Simulation summary

At the r2SCAN level, EuSiO3 in Pm-3m shows a magnetization M of 1.39 μB per atom. At the r2SCAN+rVV10 level, LiIn2PS2 in I-4m2 shows a computed band gap of 1.66 eV. At the r2SCAN level, Li₂PtIn in F4̄3m shows a mass per unit volume of 8.49 g/cm^3, an E_coh of 3.44 eV atom⁻¹ and a Fermi-level density of states of 0.34 per eV per atom. According to r2SCAN, SrCaCo2O5 in Pmmm has an average volume per atom of 11.9 Å³ per atom. At the r2SCAN level, LuVO3 in Pnma shows a mass per unit volume of 8.36 g/cm^3, a signed distance to the hull of all other phases (positive above) of -15 meV atom⁻¹ and an E_coh of 6.77 eV atom⁻¹. At the r2SCAN level, LaCuBiSb in P4/nmm shows a ΔHf of -0.69 eV atom⁻¹. At the r2SCAN+U level, KMnBO3 in P213 shows an average volume per atom of 14.4 Å³ per atom. At the G0W0@r2SCAN level, silicon triboride in P2/m (start: r²SCAN) shows a minimum direct G0W0 band gap (r2SCAN starting point) of 2.30 eV and a direct QP gap minus fundamental QP gap (G_0W_0 from r2SCAN) of 0.04 eV. Experimentally, SiB3 (Imma) has a band gap of 2.0 eV (diffuse reflectance). At the HSE06 level, KTaF6 in R-3 shows an average volume per atom of 16.7 Å³ per atom. At the r2SCAN level, Ni₂Be₂Si in I4/mmm shows a mass per unit volume of 5.74 g/cm^3, a signed distance to the hull of all other phases (positive above) of 64 meV atom⁻¹, an E_coh of 4.69 eV atom⁻¹ and a Fermi-level density of states of 0.29 per eV per atom. According to r2SCAN, YPt₂Ga₃ in P6/mmm has a mass per unit volume of 10.74 g/cm^3, an E_coh of 4.85 eV atom⁻¹ and a Fermi-level density of states of 0.36 per eV per atom. At the r2SCAN level, MnCoSb in P4̄3m shows a magnetization M of 1.64 μB per atom. Experiment gives MnCoSb (Fm-3m) a saturation moment per atom of 1.333 μB (magnetization).